Simulation summary

Crystal, Symmetry, Theory, Remark, Result, experimental value
Si2C5, Pna21, HSE06, -, computed Eg^dir 0.92 eV, -
Sn2SbTe2, R3m, HSE06, -, computed Eg^dir 0.46 eV, -
NiPtO3, P2_1/c, r2SCAN+U, -, computed Eg^dir 1.96 eV, -
B3P2S, R-3m, HSE06+D3, -, computed Eg^dir 1.68 eV; ρ 2.92 g/cm^3; E_compound − E_competing phases 90 meV atom⁻¹, -
NdOF, Pnma, HSE06, 4f levels left out, computed Eg^dir 6.66 eV, -
Mg3Bi2, P4_2/nmc, HSE06, -, computed Eg^dir 0.76 eV, -
Sr4Ag2HgCd3V6O24, C2/c, HSE06, -, computed Eg^dir 3.69 eV, -
BiGeTe3, R-3, r²SCAN, -, computed Eg^dir 0.82 eV, -
CuGeSiAs3, Cc, HSE06, -, computed Eg^dir 0.63 eV; computed Eg^SOC 0.45 eV; ρ 5.04 g/cm^3; E_compound − E_competing phases 3 meV atom⁻¹, -
SiP, P6_3/mmc, r²SCAN, -, computed Eg^dir 2.06 eV, SiP (Cmc21): band gap 1.71 eV
Ag2Pb2Te2S, R-3m, HSE06, -, computed Eg^dir 1.14 eV, -
Sm6CrO12, R-3, HSE06, 4f levels left out, computed Eg^dir 1.84 eV, -
(SF3)(BF4), P2_13, HSE06, -, computed Eg^dir 8.09 eV, -
HfGeCl6, R-3, HSE06, -, computed Eg^dir 3.68 eV; computed Eg^SOC 3.52 eV, -
ZrI2, P6_3/mmc, HSEsol, -, computed Eg^dir 1.63 eV; ρ 6.30 g/cm^3; E_compound − E_competing phases 6 meV atom⁻¹, "ZrI2 (α (β-MoTe2 type), P21/m): band gap 0.1 eV (approximate, electrical)"
behierite (TaBO4), -, HSE06, -, computed Eg^dir 5.30 eV; computed Eg^SOC 5.26 eV; ρ 8.04 g/cm^3; E_compound − E_competing phases -56 meV atom⁻¹, density 7.86 g/cm³ (behierite)
Tl2Si2O5, Fm-3, HSE06, -, computed Eg^dir 3.91 eV; computed Eg^SOC 3.82 eV, -
InSbS4, P2/m, HSE06, -, computed Eg^dir 1.48 eV, -
La6IrO12, R-3, HSE06, -, computed Eg^dir 2.29 eV, -
Hf2FeNiAs2, I-42d, HSE06, -, computed Eg^dir 1.87 eV, -
YAuO2, R-3m, HSE06, -, computed Eg^dir 3.61 eV, -
CuAu-type InGaAs2, -, HSE06, -, computed Eg^dir 0.63 eV, "Ga0.5In0.5As (alloy, F-43m): band gap 0.81 eV"
WTe2, P6_3/mmc, HSE06+D3, -, computed Eg^dir 1.36 eV; computed Eg^SOC 0.83 eV; ρ 10.56 g/cm^3; E_compound − E_competing phases -121 meV atom⁻¹, "WTe2 (Pmn21): band gap 0.07 eV (nanostructure, 1 layer, micro-focus laser ARPES at 30-40 K); WTe2 (orthorhombic, Pmn21): density 9.43 g/cm³ (298 K)"
Cs3SrBiZrTe3, P2_1/c, HSE06, -, computed Eg^dir 1.91 eV, -
RbSi3As3, Pmn2_1, HSE06, -, computed Eg^dir 1.43 eV, -
WMoSe4, P-6m2, HSE06, -, computed Eg^dir 1.70 eV, "WMoSe4 (alloy, P63/mmc): smallest direct gap 1.6 eV (80 K, reflectance)"
Zn2PN3, Cmc2_1, HSE06, -, computed Eg^dir 4.97 eV; ρ 5.38 g/cm^3; E_compound − E_competing phases -177 meV atom⁻¹, -
LaGeAsO6, P312, HSE06, -, computed Eg^dir 6.07 eV, -
Dy6SbO12, R-3, HSE06, 4f levels left out, computed Eg^dir 1.59 eV, -
scheelite-type LuVO4, -, HSE06, -, computed Eg^dir 4.33 eV; ρ 7.06 g/cm^3; E_compound − E_competing phases 44 meV atom⁻¹, "LuVO4 (I41/amd): band gap 3.8 eV (single crystal); LuVO4 (zircon type, I41/amd): density 6.23 g/cm³"
ZnInPS, R3m, HSE06, -, computed Eg^dir 1.72 eV, -
V6Si4O17, P1, r2SCAN+U, -, computed Eg^dir 1.09 eV, -